## Al$_3$Ba$_2$Ca$_2$Fe$_2$ in P6$_3$/mmc, No. 194
PBE results
cell parameter a: 5.907 Å
lattice parameter c: 15.83 Å

## MoTe$_2$, sheet
HSE06 results
electron affinity (EA): 3.51 eV

## wurtzite AlN in P63mc, +2.4% uniaxial strain along [11-20], other dimensions held
GLLB-SC results
calculated direct gap E$_g$,dir: 6.099 eV
measured: unstrained AlN (2H, P63mc): band gap = 6.05 eV (direct)

## GeTiCSn in P3m1
r²SCAN results
E$_{form}$: 0.47 eV/atom

## NaLi3H4 in Pmmm
PBE results
cell parameter a: 2.979 Å
unit-cell parameter b: 4.272 Å
lattice parameter c: 6.052 Å
mass per unit volume: 1.032 g/cc
mean nearest-neighbour distance: 2.053 Å
smallest first-neighbour distance of lithium: 1.998 Å

## CdTe$_2$Zn in P3m1, No. 156, +1.6% biaxial strain parallel to (0001)
PBE+D3(BJ) results
CBM effective mass: 0.08 m₀

## high cristobalite (O$_2$Si), 1.5 GPa
rev-vdW-DF2 results
CBM effective mass: 1.26 m₀
measured: O2Si (amorphous): electron mass = 0.5 m_e (film, tunnelling effective mass, thermally grown thin oxide, Fowler-Nordheim tunnelling)

## geikielite (MgO$_3$Ti) in R$\bar{3}$, No. 148
PBEsol results
V/N: 10.2 Å³/atom
measured: volume = 10.26 Å³/atom (diffraction)